compound	symmetry	case	method	remark	result	experiment
ordered InTe0.5S0.5	Pmn21, no. 31	+2% [001] uniaxial strain, lateral dimensions fixed	r²SCAN	-	εs 15.9	-
Sr2Ga2Al2TeS7	Cm	-1.2% uniaxial strain along [100]	r²SCAN	doubtful: two programs disagree under PBEsol	maximum distance from S to its first-shell neighbors 2.301 Å	-
BaZrO3	R-3c, no. 167	-	rigid-ion Morse (force field)	doubtful	atomic volume 14.8 Å3/atom	BaZrO3 (Pm-3m): volume 14.73 Å³/atom (diffraction)
Zr3S2Se4	R3, no. 146	-2% [0001] uniaxial strain	DFT-LDA	-	computed lowest direct band-gap energy E_dir 0.995 eV	-